First-principles data

Q: What does PBEsol give for hexagonal AuBi(10-10) in P63/mmc, no. 194 (4.0 Å thick film)?
A: The density of electronic states g(E) within roughly 0.2 eV on either side of the Fermi level is 0.279 states/eV per atom.

Q: What does HSE06 give for an Ir_{Pt} center in tetragonal Ru2PtGa4 in I4/mmm, no. 139 (1/4 substitution)?
A: The density of electronic states g(E) within roughly 0.4 eV on either side of the Fermi level is 0.235 states/eV per atom.

Task: estimate the HISS+SOC result for a (100) slab of TaV5C4 (around 12 Å in thickness, indices relative to the ordered structure's axes) (remark: doubtful: the run may have ended in a false, metastable or unconverged electronic or spin state).
Answer: work function 4.2 eV

Task: estimate the rVV10 result for a freestanding sheet of rhombohedral indium(II) sulfide in R-3m, no. 166 (3L).
Answer: direction-averaged hole mass m_h (harmonic mean) 2.656 m0

Q: What does PET-OMAD-S (machine-learned potential) give for a neutral Te-on-Si antisite in Cu2ZnSiSe2Te2 in Fmm2 (32-atom cell, from the pure elements)?
A: The formation energy is 1.7 eV.

Q: What does HSEsol give for a freestanding sheet of triclinic MnAs2F12 in P-1, no. 2 (2L)?
A: The magnetization M is 0.3 μB per atom.

Task: estimate the HSEsol result for orthorhombic ordered Mg0.5Hg0.5S(010) in Pmc21, no. 26 (21.0 Å thick film).
Answer: theoretical E_g 2.2 eV

Task: estimate the HSE06 result for an Ir_{Pd} center in tetragonal Zr2Pd2InSb in I-42d, no. 122 (1/8 substitution) (remark: doubtful: it includes the strain energy of another functional's geometry).
Answer: substitution energy 0.0 eV

Task: estimate the HSE12s result for tetragonal ZrInTe(100) in I4/mmm, no. 139 (8.0 Å thick film) (remark: doubtful).
Answer: density of electronic states g(E) within roughly 0.2 eV on either side of the Fermi level 0.526 states/eV per atom

Task: estimate the PBEsol result for RhNi2Al3 in P4/mmm.
Answer: heat of formation -0.8 eV per atom

Task: estimate the r2SCAN result for a Ru_{Ir} center in hexagonal BaIr2Ga9 in P6/mmm, no. 191 (1/4 substitution).
Answer: substitution energy 0.3 eV

Q: What does HSE06 give for a (11-20) slab of Ba2AgSi (film thickness ~9 Å, plane indexed on the ordered lattice, Zn replacing the outermost Ag atoms)?
A: The theoretical E_g is 0.0 eV.

Q: What does PBEsol give for Fe6Pt5Ni in Immm?
A: The frequency of the lowest Γ-point optical mode (negative values denote imaginary frequencies) is 94.20 cm-1.

Task: estimate the PBEsol result for trigonal BaAl2Ti2O8(10-11) in P-3, no. 147 (12.3 Å thick film).
Answer: electron affinity (EA) 2.3 eV

Q: What does r2SCAN give for tetragonal V2Ir3Zn in P4/mmm, no. 123?
A: The density of electronic states g(E) within roughly 0.4 eV on either side of the Fermi level is 0.806 states/eV per atom.

Q: What does PBEsol give for hexagonal triberyllium dinitride(10-10) (7.4 Å thick film)?
A: The VBM depth below vacuum is 5.1 eV.

Q: What does r2SCAN give for a (110) slab of Co4Cu (around 12 Å thick, {210} surface in the parent cubic setting, substitutional Pt on the outermost Co sites)?
A: The work function is 4.8 eV.

Q: What does PBEsol give for a neutral V_{Se} center (next to 4 Cd) in monoclinic Cd4ZnS3Se2 in Cm, no. 8 (30-atom simulation cell, with respect to the elemental phases)?
A: The formation energy is 2.5 eV.

Q: What does HSE06 give for a Cl_{N} center in delta-hafnium mononitride (1/27 substitution)?
A: The density of electronic states g(E) within roughly 0.4 eV on either side of the Fermi level is 0.281 states/eV per atom.

Task: estimate the PET-OMAD-S (machine-learned potential) result for AgSi2As3 in Cc.
Answer: heat of formation 0.0 eV per atom

Q: What does r2SCAN+D3(BJ)-ATM give for a Rh_{Sb} center (site 1 of 3) in hexagonal Sb2Te in P-3m1, no. 164 (1/24 substitution)?
A: The density of electronic states g(E) within roughly 0.4 eV on either side of the Fermi level is 0.285 states/eV per atom.

Q: What does PBEsol+D3 give for orthorhombic sodium metagallate(010) in Pna21, no. 33 (3.6 Å thick film)?
A: The electron affinity (EA) is 2.9 eV.

Q: What does r2SCAN give for a neutral V_{Cr} center in a sheet of LiCrBr4 (36-atom supercell)?
A: The VBM depth below vacuum is 7.1 eV.

Q: What does PBEsol give for tetragonal Li2HgSiSe4(100) in I-42m, no. 121 (11.4 Å thick film)?
A: The theoretical E_g^dir is 1.321 eV.

When CaCu2S2 (P-3m1) is measured, a = 3.94, c = 6.523 Å (single crystal, single-crystal X-ray diffraction).
Task: estimate the r2SCAN result for trigonal CaCu2S2 in P-3m1, no. 164.
Answer: a-axis length 3.894 Å and lattice parameter c 6.507 Å

Task: estimate the r2SCAN-L result for a neutral S_{Ag} center in chalcopyrite-type silver iron disulfide (40-atom simulation cell, with respect to the elemental phases) (remark: doubtful: it includes the strain energy of another functional's geometry).
Answer: formation energy 1.3 eV

Task: estimate the vdW-DF2 result for trigonal CoNiCuAl2(11-20) in P3m1, no. 156 (3.9 Å thick film).
Answer: γ_surf 1.3 J/m2

Task: estimate the PBEsol result for a P_{S} center (site 3 of 5) in a sheet of Hf2Zr2S5Te3 (1/15 substitution).
Answer: density of electronic states g(E) within roughly 0.4 eV on either side of the Fermi level 0.159 states/eV per atom

Q: What does r2SCAN-L give for a neutral V_{Sb} center in tetragonal ScSbTe in I4/mmm, no. 139 (30-atom simulation cell, with respect to the elemental phases) (remark: doubtful: it includes the strain energy of another functional's geometry)?
A: The formation energy is -0.8 eV.

Task: estimate the LDA result for trigonal RbK3Na2As2(11-20) in P3m1, no. 156 (10.6 Å thick film).
Answer: VBM depth below vacuum 2.9 eV

Q: What does LDA give for a Zn_{Pt} center in orthorhombic PtAu3 in Pmm2, no. 25 (1/8 substitution)?
A: The density of electronic states g(E) within roughly 0.4 eV on either side of the Fermi level is 0.398 states/eV per atom.

Task: estimate the r2SCAN result for tetragonal ZrGe2N4 in I-42d, no. 122.
Answer: V/N 12 Å³ per atom